| Crystal | Symmetry | System | experiment | Method | Remark | Result |
|---|---|---|---|---|---|---|
| monoclinic RbKHo$_2$S$_4$ | C2/m | - | - | PBE | doubtful | hole eff. mass (directional harmonic avg.) 1.190 m_0 |
| tetragonal In$_2$AsSb | P-4m2 | - | - | r2SCAN | - | C44 32.32 GPa; ν$_H$ 0.285; Vickers hardness (empirical model) 3.755 GPa; isotropic aggregate V$_P$ 3.856 km s⁻¹; transverse elastic wave velocity in the polycrystal 2.113 km s⁻¹; elastic Debye temperature θ$_D$ 221.4 K |
| trigonal HfZrN$_2$ | P3m1 | - | - | PBEsol | - | volume 12 A^3/atom |
| trigonal CdZn$_2$S$_2$Se | P3m1 | ε$_{biax}$ = +1.2% in the (0001) plane | - | mBJ | - | hole eff. mass (directional harmonic avg.) 0.559 m_0 |
| cubic YN | Fm-3m | cell parameters taken from LuN | - | WC | - | DOS within ~0.2 eV of E$_F$ 0.026 states/eV per atom |
| 15R-ZnS | - | at 6 gigapascals | ZnS (sphalerite, F-43m): band gap = 3.8 eV (p-type) | PBE+D3(BJ) | - | calculated E$_g$^dir 2.509 eV |
| tetragonal Pd$_3$Ag | I4/mmm | - | - | MACE-MPA-0 (machine-learned potential) | - | bulk modulus K 127 GPa |
| hexagonal MgZr | P-6m2 | - | - | PBEsol | - | DOS within ~0.2 eV of E$_F$ 0.602 states/eV per atom |
| wurtzite InN | P63mc | -0.75% biaxial strain in the (0001) plane | - | PBE | - | ΔE vs. the undeformed cell 1.323 meV atom⁻¹; average of the two in-plane principal stresses (tension taken as positive) -1.778 GPa |
| monoclinic Cd$_3$ZnS$_2$Se$_2$ | Pm | ε$_{biax}$ = +1.2% in the (001) plane | - | PBEsol | - | unit cell dimension a 7.241 Å; b-axis length 4.178 Å; c lattice constant 7.128 Å; ρ 5.120 g cm⁻³; mean nearest-neighbour (NN) spacing 2.466 Å; minimum first-shell distance around S 2.351 Å |
| Hf3Zr3AlSn | R-3 | - | - | SevenNet-l3i5 (machine-learned potential) | - | volume 21 A^3/atom |
| monoclinic Sc$_2$GaAl$_3$N$_6$ | Cm | +1% [001] uniaxial strain | - | PBEsol | - | largest Al–ligand distance in the first coordination shell 1.985 Å; average Poisson strain -0.290 % |
| Al2TeSe | R3m | - | - | PBE+D3(BJ) | - | volume 27 A^3/atom |
| rocksalt NbC | - | ε$_{biax}$ = -0.8% in the (001) plane | unstrained NbC (Fm-3m): band gap = 0 eV (a metal, no gap) | PBE+SOC | - | calculated electronic band gap 0.0 eV |
| monoclinic ZrTi$_3$O$_8$ | Cm | - | - | LDA | - | volume 12 A^3/atom |
| orthorhombic Sr$_2$ZrHfO$_6$ | Amm2 | - | - | vdW-DF | doubtful: it includes the strain energy of another functional's geometry | enthalpy of formation -3.6 eV per atom |
| Mg3Zr2O7 | I4/mmm | - | - | MACE-MPA-0 (machine-learned potential) | - | lowest optical-branch frequency at the BZ center (negative for an imaginary mode) -238.8 cm-1 |
| Zr$_2$SSe$_3$ | - | nanosheet | - | r2SCAN | - | IP 6.7 eV |
| orthorhombic CuSn$_4$ | Ccce | -3% [010] uniaxial strain | - | WC | doubtful | DOS within ~0.2 eV of E$_F$ 0.466 states/eV per atom |
| orthorhombic TaNbP$_2$ | Imm2 | 17% unlike-species pairs, Imm2 ordering | - | r2SCAN | - | calculated electronic band gap 0.0 eV |
| orthorhombic InGaPAs | Pmm2 | - | - | PW91 | - | volume 25 A^3/atom |
| HfZrSeS$_3$O$_2$ | - | nanosheet, +1% in-plane biaxial strain | - | PBE | doubtful | CBM depth below vacuum 4.0 eV |
| B3 AlAs | - | - | volume = 22.67 Å³/atom (diffraction) | r2SCAN | - | volume 23 A^3/atom |
| zinc-blende ZnSe | F-43m | +3% biaxial strain in the (111) plane, other dimensions held | - | PBE | - | mean nearest-neighbour (NN) spacing 2.510 Å; minimum first-shell distance around Zn 2.510 Å; largest Zn–ligand distance in the first coordination shell 2.542 Å |